First-principles data

DFT-r2SCAN predicts that LaPd₂Pt₂Ag [Imm2] has a theoretical electronic band gap of 0.00 eV. DFT-r2SCAN gives Y₂AgAuTe [P-6m2] (at 3 GPa) (remark: without LO-TO splitting) a highest optical phonon frequency at Γ of 206 1/cm. DFT-HSE06 gives TiMnRhGe [F-43m] an average electron effective mass of 3.57 m₀. MACE-MPA-0 (machine-learned potential) predicts that TiCr₂Mn [F-43m] has a lowest ω_opt(Γ) (< 0 if imaginary) of 176.9 1/cm. optB88-vdW gives Ruddlesden-Popper Rb₃Cd₂Cl₇ a bulk elastic modulus of 26 GPa. DFT-r2SCAN gives Sc₈S₅O₇ [C2] a formation energy per atom of -3.00 eV/atom. MACE-MPA-0+D3(BJ) (machine-learned potential) predicts that ordered Zr₀.₅Ti₀.₅O₂Br₂ [C2] has a bulk elastic modulus of 25 GPa. DFT-PBEsol predicts that Li₄AgBr₅ [R3m] has a formation energy per atom of -1.40 eV/atom. DFT-r2SCAN gives Rb4AuI3 [Cmmm] (at 2 GPa) an a of 9.887 Å, a b of 13.98 Å, a unit cell dimension c of 4.946 Å, a ρ_calc of 4.466 g/cc, an average nearest-neighbour interatomic distance of 3.456 Å and a shortest Au–X distance (X in the first shell) of 3.413 Å. PBEsol+SOC gives YPdMgGe₂ [I-4m2] (remark: doubtful: it includes the strain energy of another functional's geometry) a formation energy per atom of -0.75 eV/atom. r²SCAN+D3(BJ) gives WMo2S5Te [P3m1] (-0.5% biaxial strain in the (0001) plane) (remark: without LO-TO splitting) a highest optical phonon frequency at Γ of 467 1/cm. PET-OMAD-S (machine-learned potential) predicts that ordered Ba₀.₅Ca₀.₅As [P-6m2] has a Hill shear modulus of 22.50 GPa, an isotropic Young's modulus in the Voigt–Reuss–Hill (VRH) scheme of 56.82 GPa, an elastic stiffness c11 of 67.69 GPa, an elastic stiffness c12 of 29.43 GPa, an elastic stiffness c13 of 24.38 GPa and an elastic stiffness c33 of 67.57 GPa. DFT-HSE06 gives Pb4SbSe2Br [I4/mmm] a mean atomic volume of 31.5 Å³ per atom. DFT-r2SCAN predicts that CsYZnSe₃ [Cmcm] has a ρ_calc of 4.749 g/cc, an average nearest-neighbour interatomic distance of 2.731 Å, an a of 4.156 Å, a b of 16.07 Å, a unit cell dimension c of 10.98 Å and a ⟨dNN⟩ (Zn site, 4-fold coordination) of 2.494 Å. In the lab, it shows a density of 4.864 g/cm³ (orthorhombic, single crystal, 153 K, X-ray density) and a = 4.141, b = 15.815, c = 10.928 Å (153 K, diffraction, on the paper's own axes). vdW-DF3-opt2 gives TiMoSb [I4mm] a formation energy per atom of -0.15 eV/atom. DFT-r2SCAN predicts that Ru3PtAl4 [Pmmm] (on the lattice of Ru3NiAl4) has an electron-phonon coupling strength λ of 0.248 and an electron mean free path λ (300 K) of 15.09 nm. DFT-PBEsol predicts that SbRuF6 [R-3] has a formation energy per atom of -1.84 eV/atom. DFT-r2SCAN predicts that Sn₂In₂Te₅ [Cm] has a formation energy per atom of -0.29 eV/atom. PET-OMat-S (machine-learned potential) gives 1T-palladium diselenide [P-3m1] (+0.75% [0001]/[1-100] shear strain) a strain energy per atom of -0.003 meV/atom and a shearing stress of 0.007 GPa. WC gives YZnGa₂ [P4/mmm] a density of states N(E) averaged over approximately EF ± 0.2 eV of 0.292 states/eV per atom and an average Fermi velocity of 8.405 10⁵ m/s. PET-MAD-S 1.6 (machine-learned potential) gives Cs₂SnZn₂Te₄ [C2/m] a lowest ω_opt(Γ) (< 0 if imaginary) of 41.12 1/cm. DFT-HSE06 gives K4SeS3 [P3m1] (remark: doubtful: it includes the strain energy of another functional's geometry) a mixing enthalpy with respect to P63/mmc KS and P63/mmc KSe of 6.010 meV/atom. PET-OMAD-S (machine-learned potential) gives barium zincate [R-3m] (at 3 GPa) a mean atomic volume of 20.7 Å³ per atom. In the lab, BaZnO2 (P3121) at ambient pressure shows a volume of 16.84 Å³/atom (diffraction). MACE-MPA-0 (machine-learned potential) predicts that ScTa2Ga4 [I4/mmm] has a Hill shear modulus of 60.15 GPa, an isotropic Young's modulus in the Voigt–Reuss–Hill (VRH) scheme of 155.3 GPa, an elastic stiffness c11 of 186.8 GPa, an elastic stiffness c12 of 106.5 GPa, an elastic stiffness c13 of 76.71 GPa and an elastic stiffness c33 of 219.7 GPa.